PBE0 predicts that fcc Ca (Fm-3m) has an incompressibility of 17 GPa. Experiment gives it a bulk modulus of 18.26 GPa.
HSEsol gives SrGeO3 (Pm-3m) an incompressibility of 209 GPa. When SrGeO3 (Pm-3m) is measured, the bulk modulus is 194 GPa (powder X-ray diffraction in a diamond anvil cell).
vdW-DF2, Reuss's bound, as under hydrostatic pressure gives titanite-type CaSi2O5 an incompressibility of 150 GPa. In experiments on it, the bulk modulus is 178.2 GPa (single crystal, single-crystal X-ray diffraction to 5.9 GPa).
r2SCAN predicts that rock-salt ZrC (Fm-3m) has an incompressibility of 231 GPa. When ZrC (Fm-3m) is measured, the bulk modulus is 214.2 GPa (NaCl type (B1), 298 K, sample density 6.118 g/cm3).
B3LYP gives UO2 (Fm-3m) an incompressibility of 198 GPa. In experiments on UO2 (Fm-3m), the bulk modulus is 207 GPa (energy-dispersive high-pressure XRD).
r2SCAN, Reuss's bound at 300 K predicts that diopside (CaMgSi2O6) (C2/c) has an incompressibility of 105 GPa. Measurements on it find a bulk modulus of 113 GPa (diopside, single crystal, isothermal, static compression).
LDA predicts that cubic ScF3 has an incompressibility of 107 GPa. In experiments on it, the bulk modulus is 60 GPa (powder, high-pressure diffraction in silicone oil).
PBEsol gives Ni3Ce7 (P6_3mc) (remark: it relaxed far from the starting structure) an incompressibility of 60 GPa. As measured, it has a bulk modulus of 24.6 GPa (at room temperature, by x-ray diffraction under pressure, on a powder).
SCAN predicts that cubic GaAs has an incompressibility of 72 GPa. Experimentally, GaAs (F-43m) has a bulk modulus of 75.5 GPa (300 K, adiabatic).
LDA, under hydrostatic pressure predicts that tetragonal spinel Mn3O4 has an incompressibility of 228 GPa. Measurements on it find a bulk modulus of 132.6 GPa (synchrotron X-ray diffraction to 7.2 GPa).
r2SCAN predicts that PbAlO(BO3) (Pnma) has an incompressibility of 86 GPa.
PET-OMAD, Reuss's bound at 300 K, on a structure that the potential relaxed and DFT didn't gives zinc-blende ZnS (F-43m) an incompressibility of 74 GPa. In experiments on it, the bulk modulus is 76.9 GPa (sphalerite).
r2SCAN+D3 gives sodalite-type WAl6Ca4O16 (I-43m) (remark: D3 may have made this false) an incompressibility of 90 GPa. In the lab, WAl6Ca4O16 (sodalite type) shows a bulk modulus of 59 GPa.
LDA predicts that perovskite KZnF3 (Pm-3m) has an incompressibility of 96 GPa. In the lab, KZnF3 (Pm-3m) shows a bulk modulus of 79.97 GPa (perovskite, 295 K, adiabatic, ultrasonic pulse).
rVV10 gives galena (PbS) (Fm-3m) an incompressibility of 56 GPa. Experiment gives it a bulk modulus of 62 GPa (cubic, 293 K, polycrystal average from single-crystal data).
r2SCAN+D4 gives Ni2LuB2C (I4/mmm) an incompressibility of 208 GPa.
revTPSS gives Si2ON2 (Cmc2_1) an incompressibility of 127 GPa.
rev-vdW-DF2 predicts that rock-salt RbBr has an incompressibility of 14 GPa. Experimentally, it has a bulk modulus of 13 GPa (rocksalt, 293 K).
r2SCAN+rVV10 gives FeAl2O4 (Fd-3m) an incompressibility of 211 GPa. Experiment gives it a bulk modulus of 211 GPa.
PBE gives perovskite KNiF3 (Pm-3m) an incompressibility of 75 GPa. Experimentally, KNiF3 (Pm-3m) has a bulk modulus of 85.07 GPa (cubic perovskite, 298 K, adiabatic, from single-crystal elastic constants, ultrasonic pulse).
r2SCANh predicts that hcp Tm (P63/mmc) has an incompressibility of 48 GPa. Measurements on it find a bulk modulus of 44.4 GPa (300 K).
PET-OMAD, Reuss's bound at 300 K, on a structure that the potential relaxed and DFT didn't gives jadarite (LiNaHSiB3O8) an incompressibility of 50 GPa.
BLYP, under hydrostatic pressure predicts that chalcopyrite GaCuS2 has an incompressibility of 62 GPa. When it is measured, the bulk modulus is 94 GPa (chalcopyrite).
r2SCAN gives tetragonal zircon VBiO4 an incompressibility of 125 GPa. When VBiO4 (C2/c) is measured, the bulk modulus is 150 GPa.